Simulation summary

Formula & Space group & System & Method & Volume [Å³ per atom] & lab value \\
\hline
orthorhombic Ga₂BPAs₂ & Imm2, orthorhombic & +2% isotropic strain within the (001) plane & GGA-PBEsol & 18.9 & - \\
Zn2CdHg2Se2Te3 & P1 & Cm order with 46% unlike pairs & PET-OMAD-S (machine-learned potential) & 29.4 & - \\
hexagonal In₃AuRh₂Y₃ & P6̄2m, hexagonal & - & r²SCAN & 21.7 & - \\
cubic MoKCs₂F₆ & Fm3̄m, cubic & - & r²SCAN & 19.5 & - \\
rhombohedral ordered Cd₀.₃₇₅Zn₀.₆₂₅Te & R3m, rhombohedral & external pressure of 6 GPa & GGA-PBEsol & 27.3 & - \\
cubic GaWCl₆ & F4̄3m, cubic & - & SOGGA & 26.1 & - \\
tetragonal ordered Hf₀.₂Zr₀.₈Zn & P4/mmm, tetragonal & +0.8% axial strain in the [100] direction & HSE & 18.4 & - \\
hexagonal GaFe₂La & P6₃/mmc, hexagonal & NSP calculation & r²SCAN & 18.6 & - \\
orthorhombic Ga₃Hf₂ & Cmcm, orthorhombic & -0.75% axial strain in the [010] direction & GGA-PBEsol & 17.4 & unstrained Ga3Hf2 (Fdd2): volume 17.53 Å³/atom (diffraction) \\
TaPt3 & Pm-3m & - & GGA-PBEsol & 15.4 & TaPt3 (Pmmn): volume 15.39 Å³/atom (diffraction) \\
rhombohedral LaKS₂ & R3̄m, rhombohedral & - & GGA-PBEsol & 28.2 & volume 28.79 Å³/atom (300 K, diffraction) \\
monoclinic Al₂InAs₃ & Cc, monoclinic & - & GGA-PBEsol & 24.5 & - \\